DFT results

tetragonal LiAg₂Cd [P4/mmm, No. 123] | PET-MAD-S 1.6 (machine-learned potential) | volume: 17.1 Å³ per atom
monoclinic In₄GaAlP₆ [Cm, No. 8] | PET-OMAD-S (machine-learned potential) | volume: 23.6 Å³ per atom
tetragonal tetrapalladium sulfide (Pd₄S) [P4̄2₁c, No. 114] | MACE-MPA-0 (machine-learned potential) | volume: 15.0 Å³ per atom
In2NP [P3m1] | MACE-MPA-0+D3(BJ) (machine-learned potential) | volume: 20.0 Å³ per atom
AlInO3 [R32] | SevenNet-l3i5+D3(BJ) (machine-learned potential) | volume: 10.7 Å³ per atom
CdPSe3 [R-3] | SevenNet-0+D3(BJ) (machine-learned potential) | volume: 23.6 Å³ per atom
monoclinic InGa₃Al₄P₆As₂ [Cm, No. 8] | PET-OMAD-S (machine-learned potential) | volume: 21.5 Å³ per atom
monoclinic magnesium metagermanate (MgGeO₃) [C2/m, No. 12] | MACE-MPA-0 (machine-learned potential) | volume: 11.0 Å³ per atom; vs measured: MgGeO3 (C2/c): volume = 10.88 Å³/atom (293 K, diffraction)